{"compound": "CaAuGa", "space_group": "C2/m, #12", "system": "(001)-oriented surface, 10.7 Å thick film", "method": "SCAN+rVV10", "remark": "doubtful: it includes the strain energy of another functional's geometry", "surface energy [J/m²]": 0.8}
{"compound": "Sn₃GeO₈", "space_group": "C222, #21", "method": "TPSS", "calculated widest gap near the Fermi level [eV]": 1.705, "calculated gap between filled and empty levels [eV]": 1.705}
{"compound": "AgSnBi", "space_group": "I4mm, #107", "system": "(100)-oriented surface, 5.0 Å thick film", "method": "DFT (PBEsol)", "mean distance to the nearest neighbour [Å]": 2.918, "distance between the film's outermost nuclei [Å]": 3.124, "shortest distance between two atoms [Å]": 2.818}
{"compound": "MgFeAlO4", "space_group": "Imma", "method": "LC-ωPBE", "calculated widest gap near the Fermi level [eV]": 9.665, "calculated gap between filled and empty levels [eV]": 9.665, "largest spin moment on one atom [μB]": 4.170}
{"compound": "CdPSe₂S", "space_group": "C2/m, #12", "system": "isolated sheet, 2L", "method": "PET-OMat-S+D3(BJ) (machine-learned potential)", "cleavage energy [J/m²]": 0.3}
{"compound": "Y₈Ge₅Sn", "space_group": "I4̄, #82", "system": "neutral Ge vacancy defect (site 1 of 2), vs. pure elements, 28 atoms/cell", "method": "PET-OMat-S (machine-learned potential)", "defect formation energy [eV]": 2.9}
{"compound": "tetragonal PdO", "system": "P atom occupying an O lattice site, 1-in-16 replacement", "method": "r2SCAN meta-GGA", "calculated gap between filled and empty levels [eV]": 0.000}
{"compound": "CdPbTa₂O₇", "space_group": "Imma, #74", "method": "vdW-DF2", "remark": "doubtful: it includes the strain energy of another functional's geometry", "energy of mixing from Pb2Ta2O7 and Cd2Ta2O7 in the Fd-3m structure [meV/atom]": -31.08}
{"compound": "2H-WS₂", "system": "Ru atom occupying a W lattice site, 1-in-8 replacement", "method": "r2SCAN0", "remark": "doubtful", "calculated widest gap near the Fermi level [eV]": 0.744, "calculated gap between filled and empty levels [eV]": 0.744, "measured": "undoped WS2 (2H, P63/mmc): band gap 1.3 eV (bulk)"}
{"compound": "Hf₃S₂SeTe₃", "system": "neutral S vacancy defect in a sheet, periodic cell with 36 atoms", "method": "HSE12", "remark": "doubtful: the k-mesh, or the interpolation on it, may be too coarse", "calculated widest gap near the Fermi level [eV]": 0.741, "net spin moment of the cell [μB]": 0.000, "largest spin moment on one atom [μB]": 0.000}
{"compound": "TiCoAl", "space_group": "Cmcm", "system": "(001) surface, 10.0 Å film", "method": "MS-PBEl", "density of states within about 0.2 eV of the Fermi level [states/eV per atom]": 0.815}
{"compound": "TaSiTe", "space_group": "P4/nmm, #129", "system": "isolated sheet, layer count 1", "method": "MS-PBEl", "work function [eV]": 4.2}
{"compound": "Hf₅Ru₄Zn", "space_group": "P4/mmm, #123", "system": "neutral Zn vacancy defect, periodic cell with 40 atoms", "method": "r2SCAN meta-GGA", "mean outward shift of the defect site's first shell of neighbours [Å]": -0.056, "largest shift of a host atom [Å]": 0.057}
{"compound": "Na2ZnFeF6", "space_group": "Amm2", "method": "DFT (PBEsol)", "lattice constant a [Å]": 14.90, "lattice constant b [Å]": 3.012, "lattice constant c [Å]": 10.24, "density [g/cm³]": 4.066, "mean distance to the nearest neighbour [Å]": 2.096, "mean distance from Fe to its 6 nearest neighbours [Å]": 2.068}
{"compound": "Ru₃Ir₂Cu₂Al₃", "space_group": "P1̄, #2", "method": "HSE06 hybrid DFT", "density of states within about 0.4 eV of the Fermi level [states/eV per atom]": 0.615}
{"compound": "NbPd₆Au₂", "space_group": "Immm, #71", "method": "r2SCAN meta-GGA", "volume [Å³ per atom]": 16}
{"compound": "Sr₂Sb₂O₂S₃", "space_group": "C2/m, #12", "system": "neutral native O interstitial, periodic cell with 27 atoms", "method": "HSE06 hybrid DFT", "calculated widest gap near the Fermi level [eV]": 2.088, "calculated gap between filled and empty levels [eV]": 2.088, "measured": "undoped Sr2Sb2O2S3 (P21/c): band gap 2.44 eV (powder, diffuse reflectance)"}
{"compound": "Ti₄SnSiN₂", "space_group": "P6̄m2, #187", "system": "neutral Si-on-Sn antisite defect, periodic cell with 32 atoms", "method": "optB88-vdW", "density of states within about 0.4 eV of the Fermi level [states/eV per atom]": 0.573}
{"compound": "Sc6Sb5Se", "space_group": "C2/m", "system": "neutral O interstitial, 36-atom cell", "method": "r2SCAN meta-GGA", "density of states within about 0.4 eV of the Fermi level [states/eV per atom]": 0.201}
{"compound": "Sc₂Ti₂Sn₂O", "space_group": "I4/mmm, #139", "system": "(100)-oriented surface, 4.1 Å thick film", "method": "HSE06 hybrid DFT", "density of states within about 0.2 eV of the Fermi level [states/eV per atom]": 0.362}
{"compound": "Pd₃Ge", "space_group": "I4/mcm, #140", "method": "DFT-LDA", "density of states within about 0.4 eV of the Fermi level [states/eV per atom]": 0.349}
{"compound": "TaCo₄Al₃", "space_group": "I4/mmm, #139", "system": "(100)-oriented surface, 8.2 Å thick film", "method": "r2SCAN meta-GGA", "net moment [μB per atom]": 0.4}
{"compound": "TiWO5", "space_group": "Cm", "method": "DFT (PBEsol)", "energy of formation [eV per atom]": -2.5}
{"compound": "Na₃InP₂O₈", "space_group": "C2/m, #12", "system": "neutral O vacancy defect (site 1 of 3), vs. pure elements, 42 atoms/cell", "method": "r2SCAN meta-GGA", "defect formation energy [eV]": 4.8}